Mo2N (P-31m) / TM / V/N 12 Å^3/atom; vs measured: Mo2N (I41/amd): volume 11.76 Å³/atom (diffraction)
tetragonal Hf2Si (I4/mcm), +2% uniaxial deformation along [110], cell otherwise fixed / PET-MAD-S 1.6 (machine-learned potential) / lowest q = 0 optical phonon frequency ν_opt (minus sign if imaginary) 103.2 cm-1
Hf8CoRhZn2 (I4/mmm) / DFT (r2SCAN) / magnetic moment 0.1 μB per atom
tetragonal NbWRu6Si4 (I4/mmm), uniaxial [001] strain of -1% / DFT (PBEsol) / V/N 13 Å^3/atom
tetragonal CaAu2In (P4/mmm) / PET-OMAD-S (machine-learned potential) / Hill-averaged shear modulus G_H 21.46 GPa / Hill Young's modulus E_H 58.43 GPa / elastic stiffness c11 98.37 GPa / elastic stiffness c12 45.18 GPa / elastic stiffness c13 63.49 GPa / elastic stiffness c33 92.52 GPa
Hf2TiSnSe8 (C2/m) / HSE06+D3(BJ) / average DOS within approximately ±0.4 eV of the Fermi level 0.096 states/eV per atom
trigonal BaFeSeO6 (P312) / DFT (r2SCAN) / c-axis length 5.797 angstrom / mean distance d_avg of the 6 nearest atoms from the Se site 1.809 angstrom
rhombohedral MgBiO3 (R3) / MACE-MPA-0+D3(BJ) (machine-learned potential) / enthalpy of formation -1.9 eV per atom
tetragonal MgAg4P2 (P4_2/mnm) / rVV10 / average DOS within approximately ±0.4 eV of the Fermi level 0.141 states/eV per atom
rhombohedral Cu3Sn2Pb (R32), lattice fixed to that of Ir3Sn2Pb / HSE12 (remark: doubtful) / average DOS within approximately ±0.4 eV of the Fermi level 0.284 states/eV per atom
GaHCl (I4/mmm) / DFT (r2SCAN) / D_calc 2.272 g/cc / lattice constant a 4.209 angstrom / mean distance d_avg of the 5 nearest atoms from the Ga site 2.933 angstrom
tetragonal AgCd2AlTe4 (I-42m), at 4.5 GPa / r2SCAN+D3(BJ)-ATM / relative permittivity ε_r (electronic contribution, averaged over directions) 7.516 / static refractive index n(0) averaged over directions 2.742
monoclinic Ac2Lu2Te3S3 (Cm) / PET-MAD-S 1.6 (machine-learned potential) / enthalpy of formation -2.0 eV per atom
cubic AlHfIr2 (Fm-3m) / hybrid DFT (HSE06) / average DOS within approximately ±0.2 eV of the Fermi level 0.731 states/eV per atom / ⟨v_F⟩ 3.701 10⁵ m/s
cubic Li6OTe2 (Fm-3m) / SevenNet-l3i5 (machine-learned potential) / V/N 18 Å^3/atom
orthorhombic TaRu5 (Cmmm) / DFT (r2SCAN) / lowest q = 0 optical phonon frequency ν_opt (minus sign if imaginary) 101.0 cm-1
tetragonal CdCuOS (P4/nmm), +1.5% biaxial (100) strain at constant perpendicular cell length / DFT (PBEsol) (remark: without LO-TO splitting) / highest-frequency Γ mode without LO–TO splitting 571 cm-1
rhombohedral MgWCl6 (R-3) / DFT (PBEsol) / D_calc 3.964 g/cc / avg. NN distance r_NN 2.373 angstrom / lattice constant a 6.077 angstrom / c-axis length 16.54 angstrom / mean distance d_avg of the 6 nearest atoms from the W site 2.353 angstrom
post-aragonite SrCO3 / hybrid DFT (HSE06) / enthalpy of formation -2.3 eV per atom; vs measured: SrCO3 (Pnma): formation enthalpy -1218.4 kJ/mol (298 K)
W4Mo (P-1) / hybrid DFT (HSE06) / theoretical band gap 0.0 eV
cubic SrAg (Pm-3m) / DFT (r2SCAN) / V/N 30 Å^3/atom; vs measured: SrAg (Pnma): volume 31.64 Å³/atom (diffraction)
tetragonal Si2C3 (I-4m2) / DFT-LDA (remark: doubtful: it includes the strain energy of another functional's geometry) / enthalpy of formation 0.1 eV per atom
trigonal SrCaAu2Ga2 (P-3m1) / optPBE-vdW (remark: without LO-TO splitting) / highest-frequency Γ mode without LO–TO splitting 188 cm-1
rhombohedral GaAlN2 (R3m), uniaxial [11-20] strain of -1% / DFT-LDA / theoretical band gap 2.8 eV